Computed values

Calculations on CaRuO₂Se (P4/mmm) (under 5 GPa) with PBE yield a volume of 16 Å³ per atom.
With LDA, we obtain for Li₂TaNbO₆ (Fm-3m) (under 2.5 GPa) a volume of 12 Å³ per atom.
Calculations on CuIn (P4/mmm) (initialized in the P4/mmm phase) with PET-OMAD-S (machine-learned potential) (remark: doubtful: it relaxed to a cell whose proportions differ from the given one's by over 8%) yield a volume of 17 Å³ per atom.
With PBE, we obtain for rock-salt TiC a volume of 10 Å³ per atom. Experimentally, it has a volume of 10.13 Å³/atom (diffraction).
With PBE+U, we obtain for RbInVO4 (Imm2) a volume of 21 Å³ per atom.
With PET-MAD-S 1.6 (machine-learned potential), we obtain for PbGeC2 (P3m1) a volume of 15 Å³ per atom.
With LDA, we obtain for SnPbSeTe (P21/m) (+2.4% biaxial strain in the (100) plane) a volume of 30 Å³ per atom.
Calculations on tetragonal BiOBr (P4/nmm) (+1.6% (001) biaxial strain) with MACE-MPA-0+D3(BJ) (machine-learned potential) yield a volume of 21 Å³ per atom. Experimentally, unstrained BiOBr (P4/nmm) has a volume of 20.64 Å³/atom (diffraction).
With PBE, we obtain for WRuO₄ (Cmmm) a volume of 11 Å³ per atom.
With PET-OMAD-S (machine-learned potential), we obtain for alpha-Ga₂O₃ a volume of 10 Å³ per atom. In experiments on Ga2O3 (C2/m), the volume is 10.44 Å³/atom (273 K, diffraction).
With PW91, we obtain for hcp Cd (P6₃/mmc) a volume of 23 Å³ per atom. Measurements on it find a volume of 21.59 Å³/atom (diffraction).
With r2SCAN, we obtain for LaGa₂ (P6/mmm) a volume of 24 Å³ per atom. As measured, it has a volume of 23.71 Å³/atom (diffraction).
Calculations on MgO (F-43m) with PBE yield a volume of 12 Å³ per atom. In the lab, MgO (Fm-3m) shows a volume of 9.35 Å³/atom (300 K, diffraction).
With PET-OMat-S (machine-learned potential), we obtain for Zr₃Si₃N₈ (R3) a volume of 12 Å³ per atom.
Calculations on CoNiSi4 (R-3m) with GFN1-xTB (tight binding) yield a volume of 14 Å³ per atom.
With PET-OMat-S (machine-learned potential), we obtain for Fe (Fm-3m) a volume of 10 Å³ per atom. Experimentally, Fe (Im-3m) has a volume of 11.70 Å³/atom (8 K, diffraction).